{"formula": "ZrTiO4", "sg": "P-4m2", "xc": "GW (G0W0 from PBEsol)", "calculated bandgap [eV]": 3.97, "experiment": "ZrTiO4 (alloy, Pbcn): band gap 3.65 eV (diffuse reflectance at room temperature)"}
{"formula": "orthorhombic Hf1 O8 Ti3", "sg": "Cmmm", "case": "+2% uniaxial strain along [100], other dimensions held", "xc": "GFN1-xTB (tight binding)", "calculated bandgap [eV]": 1.47}
{"formula": "cubic SrTiO3", "sg": "Pm-3m", "xc": "B3LYP", "calculated bandgap [eV]": 3.54, "experiment": "band gap 3.2 eV (298 K)"}
{"formula": "cubic Cd1 Ga4 Mg1 O8", "sg": "F-43m", "case": "-2% biaxial strain in the (001) plane", "xc": "LDA", "calculated bandgap [eV]": 2.43}
{"formula": "rhombohedral KNbO3", "sg": "R3m", "xc": "HSE06", "calculated bandgap [eV]": 3.77}
{"formula": "hexagonal cesium manganese iodide (CsMnI3)", "sg": "P63/mmc", "xc": "PBE", "calculated bandgap [eV]": 1.84}
{"formula": "Ta3NbS7Se", "sg": "P3m1", "case": "-1.5% biaxial strain in the (0001) plane", "xc": "LDA", "calculated bandgap [eV]": 0.00}
{"formula": "rhombohedral Co3 Pd2", "sg": "R-3m", "case": "+1.6% biaxial strain in the (001) plane", "xc": "LDA", "calculated bandgap [eV]": 0.00}
{"formula": "cubic Al4 Cu1 Mg1 O8", "sg": "F-43m", "case": "-2% uniaxial strain along [001]", "xc": "PBEsol", "calculated bandgap [eV]": 0.00}
{"formula": "cubic Cd4 Se3 Te1", "sg": "P-43m", "case": "on the lattice of Hg4TeSe3", "xc": "HSE06", "calculated bandgap [eV]": 1.40}
{"formula": "W2Mo2SeTe7", "sg": "Pm", "case": "-1.5% uniaxial strain along [010]", "xc": "HSE06@PBE", "calculated bandgap [eV]": 1.15}
{"formula": "cubic Li2 Nb1 O6 Ta1", "sg": "Fm-3m", "case": "at 2.5 GPa", "xc": "HSE06@PBE", "calculated bandgap [eV]": 3.86}